Computed values

α-cristobalite SiO2 [P41212] / evGW@r²SCAN / calculated Eg: 9.89 eV [experimental value: SiO2 (phase not stated): band gap 9.0 eV (indirect)]
tetragonal Mo2B [I4/mcm], +0.5% biaxial strain in the (001) plane / DFT-r2SCAN / volume: 12.3 A^3/atom [experimental value: unstrained Mo2B (I4/mcm): volume 12.15 Å³/atom (diffraction)]